crystal; space group; case; functional; remark; result; expt.
RuPt; P4/mmm; -; PBEsol; -; "average DOS within approximately ±0.2 eV of the Fermi level 1.339 states/eV per atom; avg. Fermi velocity vF 4.839 10⁵ m/s"; -
BaSrZr2O6; Cmcm; (001) plane strained biaxially by -0.8%; r²SCAN; doubtful; harmonic average of the effective mass of holes over crystal directions 2.108 m_e; -
Y3Sc4GaN8; Pmmm; -; PBEsol; -; bulk modulus B 191 GPa; -
W2F5; C2/c; with the lattice vectors of Cr2F5; PBE; doubtful: a missing or small moment may come from starting with too little spin, or none; calculated band-gap energy 0.0 eV; -
GaBP2; P-4m2; -; PBEsol; -; "lattice constant a 3.472 Å; c 5.133 Å; ρ_calc 3.823 g/cm^3; nearest-neighbor distance averaged over all atoms 2.103 Å; shortest bond length from B to its first coordination sphere 2.041 Å; largest B–ligand distance in the first coordination shell 2.041 Å"; -
Ga4PN3; P-43m; -; SevenNet-l3i5+D3(BJ) (machine-learned potential); -; lowest ω_opt(Γ) (< 0 if imaginary) 139.1 1/cm; -
zirconium(I) bromide; R-3m; (0001) biaxial strain, ε∥ = +2.4%, ε⊥ = 0; PBE+D3(BJ); -; calculated band-gap energy 0.0 eV; -
gallium monophosphide; P-6m2; -; GFN1-xTB (tight binding); -; energy relative to wurtzite 494.4 meV atom⁻¹; -
GeSi3O8; P-4m2; -; PBE; -; mean atomic volume 18 Å^3/atom; -
C2SiN4; Cc; shear strain of +0.75% between the [010] and [001] directions; HSE06@PBE; doubtful: the k-points may have missed a band edge, or a crossing of bands; calculated band-gap energy 2.9 eV; -
rock-salt InSb; Fm-3m; -1% uniaxial strain along [111]; PET-MAD-S 1.6 (machine-learned potential); -; mean atomic volume 28 Å^3/atom; unstrained InSb (F-43m): volume 34.12 Å³/atom (diffraction)
Cs2LiAlI6; P4/mmm; -; PBE; -; mean atomic volume 42 Å^3/atom; -
β-Y2Si2O7; C2/m; -0.5% uniaxial strain along [001]; PBE; -; "largest Si–ligand distance in the first coordination shell 1.647 Å; average lateral strain 0.166 %"; -
AgNi4In; P-6m2; with the lattice vectors of AgCu4In; PBE; doubtful; average DOS within approximately ±0.2 eV of the Fermi level 0.960 states/eV per atom; -
MgCN2; R-3m; -; MACE-MPA-0 (machine-learned potential); -; mean atomic volume 12 Å^3/atom; -
Mg2Sb; Fm-3m; -; PET-OMAD-S (machine-learned potential); -; mean atomic volume 27 Å^3/atom; -